Calculated properties

Formula, Symmetry, Case, Functional, Remark, E_f [eV/atom], experiment
trigonal cadmium mercury zinc selenide (CdHgZnSe₃), "P3m1, trigonal", -, GGA-PBEsol, -, -0.45, -
trigonal VMoTe₂Se₂, "P3m1, trigonal", -, rev-vdW-DF2, -, -0.48, -
MoVS2Se2, P3m1, -, rev-vdW-DF2, -, -0.87, -
cubic intermetallic HfCo₂, "Fd3̄m, cubic", -, TPSS, -, -0.37, "formation enthalpy = -118.2 kJ/mol (298 K, direct synthesis calorimetry)"
tantalum(IV) sulfide (TaS₂), -, sheet, MACE-MPA-0 (machine-learned potential), doubtful: it includes the strain energy of another functional's geometry, -1.05, -
trigonal ordered HgTe₀.₅Se₀.₅, "P3m1, trigonal", -, GGA-PBE, doubtful: it includes the strain energy of another functional's geometry, -0.15, -
Y2PtAuZn2, P4mm, 1 + 1 superlattice, PW91, -, -0.68, -
tetragonal ordered Li₂InSb₀.₅As₀.₅, "P4/mmm, tetragonal", 1/1 superlattice, PET-OMAD-S (machine-learned potential), doubtful: it relaxed to a cell whose proportions differ from the given one's by over 8%, -0.36, -
V6NiSi, Pm-3, 1 + 1 superlattice, LDA, doubtful: it includes the strain energy of another functional's geometry, -0.32, -
tetragonal Ti₂Hf₂CN, "I4̄m2, tetragonal", 1/1 superlattice, AM05, -, -1.05, -
monoclinic ordered Hf₀.₂₅Zr₀.₂₅Ti₀.₅N, "P2/m, monoclinic", 2/2 superlattice, LDA, -, -2.12, -
monoclinic ordered Mg₀.₂₅Zn₀.₂₅Cd₀.₅Se, "Pc, monoclinic", 2/2 superlattice, PBE+D3, doubtful: it includes the strain energy of another functional's geometry, -0.78, -
orthorhombic intermetallic YIrAl, "Imma, orthorhombic", -, SevenNet-0 (machine-learned potential), -, -0.90, -
orthorhombic potassium lanthanum titanium oxide (KLaTi₂O₆), "Pmm2, orthorhombic", -, r²SCAN, doubtful: it includes the strain energy of another functional's geometry, -3.33, -
rhombohedral Zn₂C₂Co₃Ni₃, "R3̄m, rhombohedral", 2/2 superlattice, SevenNet-0 (machine-learned potential), -, -0.07, -
hexagonal zirconium mononitride (ZrN), "P6₃/mmc, hexagonal", -, rev-vdW-DF2, -, -1.64, "ZrN (Fm-3m): formation enthalpy = -87 kcal/mol, or -1.89 eV/atom (298 K)"